DFT results

hybrid DFT (HSE06) gives Sr2H3I (space group P-3m1) a calculated energy band gap of 3.00 eV.

DFT (r2SCAN) gives intermetallic YbMgSn (space group Pnma) a calculated energy band gap of 0.00 eV.

hybrid DFT (HSE06) gives the barium zinc manganese oxide Ba₃ZnMn₂O₆ (space group C2) a calculated energy band gap of 2.50 eV.

hybrid DFT (HSE06) gives the lithium platinum fluoride Li₂PtF₆ (space group P4₂/mnm) a calculated energy band gap of 4.82 eV.

DFT (r2SCAN) gives Li3Sr4H12 (space group Im-3m) a calculated energy band gap of 0.00 eV.

DFT-PBE predicts that the copper zinc aluminum sulfide CuZn₂AlS₄ (space group I4̄) has a calculated energy band gap of 1.55 eV.

hybrid DFT (HSE06) gives RbTlO2 (space group R-3m) a calculated energy band gap of 2.04 eV.

When Ca3WO6 (P21/c) is measured, the band gap is 3.6 eV (powder, diffuse reflectance). DFT (r2SCAN) predicts that the calcium tungsten oxide Ca₃WO₆ (space group R3) has a calculated energy band gap of 3.92 eV.

DD-r2SCANH gives BeP2O6 (space group C2/c) a calculated energy band gap of 11.29 eV.

hybrid DFT (HSE06) gives the rubidium thallium antimonide Rb₂TlSb₃ (space group R3m) a calculated energy band gap of 0.86 eV.

hybrid DFT (HSE06) gives KAs(N₃) (space group P4̄2m) a calculated energy band gap of 3.98 eV.

hybrid DFT (HSE06) gives Sr3Tb2Si3O12 (space group Ia-3d) (remark: 4f levels left out) a calculated energy band gap of 5.05 eV.